sursassite (Mn2Al3Si3O11(OH)3) by vdW-DF2 -> elastic constant C33 247 GPa, elastic constant C44 48.2 GPa, elastic constant C66 82.0 GPa
cubic TmZn in Pm-3m by OFR2 -> elastic constant C33 110 GPa, elastic constant C44 54.3 GPa, elastic constant C66 54.3 GPa [experimental value: C44 52.2 GPa (300 K)]
delafossite palladium cobaltate by hybrid DFT (HSE06) -> elastic constant C33 649 GPa, elastic constant C44 67.3 GPa, elastic constant C66 118 GPa
rhombohedral boron carbide by RPBE -> elastic constant C33 511 GPa, elastic constant C44 143 GPa, elastic constant C66 190 GPa
w-indium(III) nitride by vdW-DF-cx -> elastic constant C33 216 GPa, elastic constant C44 45.7 GPa, elastic constant C66 51.9 GPa [experimental value: InN (P63mc): C33 265 GPa (film, grazing-incidence inelastic x-ray scattering), C44 55 GPa (film, grazing-incidence inelastic x-ray scattering), C66 58 GPa (film, grazing-incidence inelastic x-ray scattering)]
HoVO4 in I41/amd by rev-vdW-DF2 -> elastic constant C33 314 GPa, elastic constant C44 47.0 GPa, elastic constant C66 18.4 GPa [experimental value: C33 310.5 GPa, C44 48.5 GPa, C66 16.07 GPa]
PbBi2S4 in Pnma by PBE0 (remark: it relaxed far from the starting structure) -> elastic constant C33 74.7 GPa, elastic constant C44 28.6 GPa, elastic constant C66 10.5 GPa
ferroelectric sodium nitrite by vdW-DF-cx -> elastic constant C33 60.4 GPa, elastic constant C44 12.9 GPa, elastic constant C66 8.7 GPa
cyanospinel potassium zinc cyanide by BEEF-vdW -> elastic constant C33 25.1 GPa, elastic constant C44 3.5 GPa, elastic constant C66 3.5 GPa
hcp Tm in P63/mmc by BLYP -> elastic constant C33 86.4 GPa, elastic constant C44 27.8 GPa, elastic constant C66 27.6 GPa [experimental value: C33 81.5 GPa (ultrasonic velocities at room temperature), C44 28.2 GPa (ultrasonic velocities at room temperature)]
B1 cerium monosulfide by optB86b-vdW -> elastic constant C33 257 GPa, elastic constant C44 29.0 GPa, elastic constant C66 29.0 GPa
manganese aluminum oxide spinel by r2SCAN+D4 -> elastic constant C33 281 GPa, elastic constant C44 105 GPa, elastic constant C66 105 GPa [experimental value: C44 124.9 GPa (single crystal, Brillouin scattering)]